Calculated properties

Within PW91, zinc-blende gallium arsenide is found to have a volume of 24 Å³ per atom. In experiments on it, the volume is 22.59 Å³/atom (diffraction).
Within rVV10, monoclinic Zr$_3$S$_2$Se$_2$Te$_2$ (C2, monoclinic) is found to have a volume of 28 Å³ per atom.
Zn5SSe3Te (Imm2) was studied in SevenNet-l3i5 (machine-learned potential), where its volume equals 24 Å³ per atom.
Na2ZnHgH6 (Fm-3m) was studied in r2SCAN, where its volume equals 11 Å³ per atom.
orthorhombic Mn$_2$HgS$_3$ (Imm2, orthorhombic) was studied in PET-OMat-S (machine-learned potential), where its volume equals 24 Å³ per atom.
clausthalite (lead selenide) was studied in MACE-MPA-0 (machine-learned potential), where its volume equals 30 Å³ per atom. In the lab, it shows a volume of 28.71 Å³/atom (diffraction).
hexagonal SiPb (P6$_3$mc, hexagonal) was studied in SevenNet-0 (machine-learned potential), where its volume equals 31 Å³ per atom.
Within MACE-MPA-0+D3(BJ) (machine-learned potential), rhombohedral ScLaBiAlO$_6$ (R3, rhombohedral) is found to have a volume of 12 Å³ per atom.
monoclinic GeSiN$_2$S (Cm, monoclinic) was studied in MACE-MPA-0 (machine-learned potential), where its volume equals 15 Å³ per atom.
cubic LaY$_3$Al$_4$O$_{12}$ (Im$\bar{3}$m, cubic) was studied in MACE-MPA-0+D3(BJ) (machine-learned potential), where its volume equals 10 Å³ per atom.
Within PET-OMAD-S+D3(BJ) (machine-learned potential), orthorhombic AlB$_3$Sb$_2$As$_2$ (Cmm2, orthorhombic) is found to have a volume of 18 Å³ per atom.
Within r2SCAN, monoclinic Y$_2$ScAlN$_4$ (P2/m, monoclinic) is found to have a volume of 12 Å³ per atom.
Within PBEsol, orthorhombic SnGeO$_4$ (Cmmm, orthorhombic) is found to have a volume of 11 Å³ per atom.
B2 cobalt aluminide was studied in LDA, where its volume equals 11 Å³ per atom.
Within PET-OMAD-S (machine-learned potential), Hf3As2S3 (P-62m) is found to have a volume of 20 Å³ per atom.
Within PET-MAD-S 1.6 (machine-learned potential), tetragonal magnesium fluoride is found to have a volume of 11 Å³ per atom. In experiments on MgF2 (P42/mnm), the volume is 10.73 Å³/atom (diffraction).
Hf4AuZn (C2/m) was studied in PW91, where its volume equals 20 Å³ per atom.
cubic Li$_4$Mg$_4$AsP$_3$ (P$\bar{4}$3m, cubic) was studied in rev-vdW-DF2, where its volume equals 18 Å³ per atom.
Within PBEsol, AgLiCl2 (R-3m) is found to have a volume of 18 Å³ per atom.
Within EAM (force field), monoclinic Fe$_3$Ni$_2$ (C2/m, monoclinic) is found to have a volume of 11 Å³ per atom.
Within PBE, tetragonal TaMoN (P4/nmm, tetragonal) is found to have a volume of 13 Å³ per atom. Experiment gives it a volume of 12.34 Å³/atom (diffraction).
Within PET-OMAD-S (machine-learned potential), hcp magnesium is found to have a volume of 22 Å³ per atom. In the lab, it shows a volume of 23.24 Å³/atom (diffraction).
Within MACE-MPA-0 (machine-learned potential), tetragonal IrRu$_2$NiGe$_2$ (P$\bar{4}$m2, tetragonal) is found to have a volume of 14 Å³ per atom.
rhombohedral CdZnTe$_2$ (R3m, rhombohedral) was studied in PBE, where its volume equals 33 Å³ per atom.